DFT results

Q: What does DD-RSH-CAM give for BaAlGaSe4 in Ama2?
A: The calculated bandgap is 4.09 eV.

Q: What does PBEsol give for ordered Si0.5Ge0.125Sn0.375 in R3m?
A: The formation energy per atom is 0.16 eV per atom.

Q: What does r²SCAN+D3(BJ) give for CaAg2GeS4 in I222 (-0.75% axial strain in the [100] direction)?
A: The mean atomic volume is 21.3 Å³ per atom.

Task: estimate the optB88-vdW+U result for YHfNO2 in I212121.
Answer: mean atomic volume 13.1 Å³ per atom

Task: estimate the GFN1-xTB (tight binding) result for beta-elemental tin (under biaxial strain of +1% in the (110) plane).
Answer: elastic strain energy 2.660 meV atom⁻¹ and mean biaxial stress (tension positive) 1.959 GPa

Task: estimate the LDA result for zinc blende beryllium monosulfide in F-43m (under biaxial strain of -2% in the (111) plane).
Answer: calculated bandgap 2.77 eV
Measurements on unstrained BeS (F-43m) find a band gap of 5.5 eV.

Task: estimate the LDA result for Rb2Ca2AsSb in P4mm.
Answer: calculated direct gap Eg,dir 1.238 eV

Task: estimate the PBEsol result for MgAl2SeS3 in Cm.
Answer: mean atomic volume 22.3 Å³ per atom

Task: estimate the PET-OMat-S (machine-learned potential) result for Cr7Ge in Pm-3 (remark: without LO-TO splitting).
Answer: highest phonon wavenumber at q = 0 (without LO–TO splitting) 310 cm⁻¹

Q: What does r²SCAN+rVV10 give for Ag2CdGeS2Te2 in Fmm2 (remark: doubtful: it includes the strain energy of another functional's geometry)?
A: The formation energy per atom is -0.28 eV per atom.

Q: What does MACE-MPA-0 (machine-learned potential) give for AgInGeSe4 in I-4 (+1.5% axial strain in the [001] direction) (remark: without LO-TO splitting)?
A: The highest phonon wavenumber at q = 0 (without LO–TO splitting) is 233 cm⁻¹.

Task: estimate the SCAN result for TiTaAu in P4/nmm.
Answer: formation energy per atom -0.41 eV per atom

Task: estimate the AM05 result for Pd2CuSn2 in P-3m1.
Answer: mean atomic volume 18.1 Å³ per atom

Task: estimate the r²SCAN result for Al2B3N5 in Imm2 (at 3 GPa).
Answer: lowest zone-center optical phonon frequency (negative if imaginary) 255.5 cm⁻¹, directionally averaged lattice thermal conductivity κL at 300 K 104.2 W/(m K) and average lattice thermal conductivity of the isotopically pure crystal at 300 K 108.5 W/(m K)

Task: estimate the PBEsol result for Hf2Pd in I4/mmm.
Answer: G_VRH 61.76 GPa, Young's modulus (Voigt–Reuss–Hill average) 162.9 GPa, elastic tensor component C11 239.1 GPa, elastic tensor component C12 101.2 GPa, elastic tensor component C13 125.5 GPa and elastic tensor component C33 175.9 GPa

Task: estimate the HSEsol result for In4NSb3 in P3m1.
Answer: calculated bandgap 0.00 eV

Q: What does PET-MAD-S 1.6+D3(BJ) (machine-learned potential) give for stannite Cu2HgSnSe4?
A: The mean atomic volume is 24.3 Å³ per atom.
Experiment gives it a volume of 24.25 Å³/atom (diffraction).

Task: estimate the MS-B86bl result for MgTiZn6 in P4/mmm.
Answer: mean atomic volume 15.2 Å³ per atom

Q: What does GW (G0W0@r²SCAN) give for SrVNO2 in Ima2 (on the lattice of SrNbNO2)?
A: The calculated bandgap is 3.02 eV.

Q: What does r²SCAN give for La2NiPd3As4 in C222?
A: The density is 8.346 g cm⁻³, the mean NN distance is 2.618 Å, the cell length a is 6.078 Å, the unit-cell parameter b is 10.28 Å, the c-axis lattice parameter is 6.083 Å and the average distance d_avg from Ni to the 4 nearest atoms is 2.419 Å.

Q: What does PBEsol give for NiWO4 (nickel tungsten oxide) in P2/c (under biaxial strain of -1.5% in the (100) plane) (remark: not the ground state)?
A: The lowest zone-center optical phonon frequency (negative if imaginary) is 101.0 cm⁻¹.

Q: What does r²SCAN+D3(BJ)-ATM give for K2Li2TiSe4 in C2/m (remark: doubtful)?
A: The CBM effective mass is 0.51 mₑ.

Task: estimate the Stillinger-Weber (force field) result for HgZn4Te5 in I-4m2 (at 6 GPa).
Answer: lowest zone-center optical phonon frequency (negative if imaginary) 44.09 cm⁻¹

Task: estimate the HSE06 result for ordered AlAs0.2Sb0.8 in R3m.
Answer: calculated direct gap Eg,dir 1.062 eV